formula	space group	system	measured	method	BTE-predicted c-direction phonon thermal conductivity κ_ph at 300 K in HSE06 [W/m·K]
chalcopyrite ZnGeP₂	I4̄2d	temperature: 300	thermal conductivity = 36 W/(m K) (along c, 300 K)	DFT-HSE06	42.09